{"compound": "TiPbO2S", "space_group": "P4mm, tetragonal", "method": "SevenNet-l3i5 (machine-learned potential)", "volume per atom [Å^3/atom]": 17}
{"compound": "CdSi4", "space_group": "Fmmm, orthorhombic", "method": "PET-MAD-S 1.6 (machine-learned potential)", "incompressibility [GPa]": 76}
{"compound": "TaK2SbO6", "space_group": "Fm-3m, cubic", "method": "SevenNet-0 (machine-learned potential)", "Voigt–Reuss–Hill shear modulus [GPa]": 105.9, "Young's modulus E in the Hill approximation [GPa]": 257.6, "Poisson's ratio (Hill)": 0.216, "isotropic aggregate VP [km/s]": 6.938, "transverse elastic wave velocity in the polycrystal [km/s]": 4.174, "θD from the mean sound velocity [K]": 584.0}
{"compound": "rock-salt VC", "system": "+2% biaxial strain in the (001) plane", "method": "GGA-PBEsol", "D(E) averaged from about 0.2 eV below to about 0.2 eV above EF [states/eV per atom]": 0.570, "average Fermi velocity [10⁵ m/s]": 4.648, "strain energy [meV per atom]": 15.65, "direction-averaged in-plane stress σip (positive for tension) [GPa]": 13.96}
{"compound": "PbZrO3", "space_group": "Pm-3m", "system": "on the lattice of PbTiO3", "method": "r²SCAN", "hole conductivity effective mass (directional harmonic mean) [m_e]": 0.405}
{"compound": "SnPbSeTe", "system": "sheet", "method": "r²SCAN", "remark": "doubtful", "ionization energy [eV]": 4.4}
{"compound": "WSe3", "space_group": "P4/nmm, tetragonal", "method": "rev-vdW-DF2", "volume per atom [Å^3/atom]": 34}
{"compound": "ordered W0.5Mo0.5Se3", "space_group": "Amm2, orthorhombic", "method": "GGA-PBEsol", "ρ_calc [g cm⁻³]": 5.298, "mean nearest-neighbor separation [Å]": 2.330, "length of lattice vector a [Å]": 9.325, "b [Å]": 6.822, "c lattice constant [Å]": 7.426, "d_avg (Se site to first-shell neighbours) [Å]": 2.364}
{"compound": "Cs2FCl", "space_group": "P4/mbm, tetragonal", "method": "vdW-DF-C09", "remark": "without LO-TO splitting", "highest phonon wavenumber at q = 0 (without LO–TO splitting) [1/cm]": 236}
{"compound": "NbTaC", "space_group": "P3m1, trigonal", "system": "P3m1 order with 17% unlike pairs", "method": "GGA-PBEsol", "theoretical E_gap [eV]": 0.0}
{"compound": "ordered Ga0.8Al0.2N", "space_group": "I-4m2, tetragonal", "method": "GGA-PBE", "static relative permittivity": 10}
{"compound": "SnMgS2", "space_group": "P4/nmm, tetragonal", "method": "rVV10", "formation energy [eV per atom]": -0.8}
{"compound": "ordered NaTa0.5Nb0.5O3", "space_group": "P4/m, tetragonal", "method": "AM05", "theoretical minimum direct band gap [eV]": 2.082}
{"compound": "ordered Ba0.5Sr0.5TiO3", "space_group": "R3m, rhombohedral", "system": "+1.5% biaxial strain in the (0001) plane, other dimensions held", "method": "GGA-PBEsol", "theoretical minimum direct band gap [eV]": 2.224, "measured": "Ba0.5Sr0.5TiO3 (alloy, Pm-3m): smallest direct gap 3.96 eV (film, optical transmittance)"}
{"compound": "ordered Sn0.5Si0.5C", "space_group": "P-4m2, tetragonal", "system": "+1% biaxial strain in the (100) plane", "method": "PET-OMat-S (machine-learned potential)", "strain energy [meV per atom]": 3.172, "direction-averaged in-plane stress σip (positive for tension) [GPa]": 3.818}
{"compound": "TiLu4O4Se4", "space_group": "C2/m, monoclinic", "method": "r²SCAN", "remark": "doubtful: it includes the strain energy of another functional's geometry", "formation energy [eV per atom]": -3.0}
{"compound": "CoNiSi4", "space_group": "R-3m", "system": "+1% biaxial strain in the (10-10) plane", "method": "SevenNet-l3i5 (machine-learned potential)", "strain energy [meV per atom]": 1.425, "direction-averaged in-plane stress σip (positive for tension) [GPa]": 1.764}
{"compound": "MgHg3Zn4S8", "space_group": "Pm", "system": "+2.25% uniaxial strain along [100]", "method": "PBE0@PBE", "theoretical minimum direct band gap [eV]": 2.412}
{"compound": "TiCrCN", "space_group": "R3m, rhombohedral", "system": "on the lattice of VTiCN", "method": "GGA-PBEsol", "theoretical E_gap [eV]": 0.0}
{"compound": "NiO", "space_group": "P63/mmc, hexagonal", "method": "rigid-ion Morse (force field)", "volume per atom [Å^3/atom]": 11, "measured": "NiO (Fm-3m): volume 9.08 Å³/atom (diffraction)"}
{"compound": "WZrS2Te2", "space_group": "P-6m2", "system": "on the lattice of WMoS2Te2", "method": "PBE+D3(BJ)", "mean nearest-neighbor separation [Å]": 2.664, "mean bond length between the Zr site and its 6 nearest neighbours [Å]": 2.893}
{"compound": "ZrW3C2", "space_group": "P63/mmc", "method": "GGA-PBEsol", "formation energy [eV per atom]": 0.1}
{"compound": "ordered Mg0.5Zn0.5SiO3", "space_group": "R3, rhombohedral", "system": "+1.5% biaxial strain in the (10-10) plane, other dimensions held", "method": "GGA-PBEsol", "mean nearest-neighbor separation [Å]": 1.830, "shortest O–X distance (X in the first shell) [Å]": 1.772, "maximum distance from O to its first-shell neighbors [Å]": 2.036}
{"compound": "ordered CdS0.5Te0.5", "space_group": "P3m1, trigonal", "system": "+2% biaxial strain in the (0001) plane", "method": "GGA-PBEsol", "lowest zone-center optical phonon frequency (negative if imaginary) [1/cm]": 32.39}
{"compound": "ordered Sc0.5In0.5N", "space_group": "R-3m, rhombohedral", "method": "PET-OMAD-S (machine-learned potential)", "incompressibility [GPa]": 178}
{"compound": "NbTiSr2O6", "space_group": "P4/mmm, tetragonal", "system": "+0.5% biaxial strain in the (001) plane", "method": "GGA-PBEsol", "D(E) averaged from about 0.2 eV below to about 0.2 eV above EF [states/eV per atom]": 0.192, "strain energy [meV per atom]": 0.652, "direction-averaged in-plane stress σip (positive for tension) [GPa]": 2.015}
{"compound": "ordered W0.25Mo0.75SSe", "space_group": "P3m1, trigonal", "system": "-2.4% biaxial strain in the (0001) plane", "method": "PBE+D3(BJ)", "strain energy [meV per atom]": 18.26, "direction-averaged in-plane stress σip (positive for tension) [GPa]": -6.691}
{"compound": "CoCrAs", "space_group": "P4/nmm, tetragonal", "system": "+4.5% biaxial strain in the (001) plane, other dimensions held", "method": "DFT-LDA", "theoretical E_gap [eV]": 0.0}
{"compound": "Mo3TaTi2", "space_group": "Cmmm, orthorhombic", "system": "+2% biaxial strain in the (001) plane", "method": "vdW-DF-C09", "D(E) averaged from about 0.2 eV below to about 0.2 eV above EF [states/eV per atom]": 1.002}
{"compound": "InAu", "space_group": "Cm, monoclinic", "method": "GGA-PBEsol", "length of lattice vector a [Å]": 11.84, "b [Å]": 3.362, "c lattice constant [Å]": 7.106, "ρ_calc [g cm⁻³]": 12.49, "mean nearest-neighbor separation [Å]": 2.811, "lattice angle β of the conventional cell [degrees]": 118.4}
{"compound": "Ni2Cr3Ge", "space_group": "I-42d, tetragonal", "method": "GGA-PBE", "length of lattice vector a [Å]": 7.569, "c lattice constant [Å]": 10.82}
{"compound": "MnInO3", "space_group": "P63/mmc, hexagonal", "method": "TPSS", "remark": "not the ground state", "total magnetic moment per atom [μ_B/atom]": 0.8}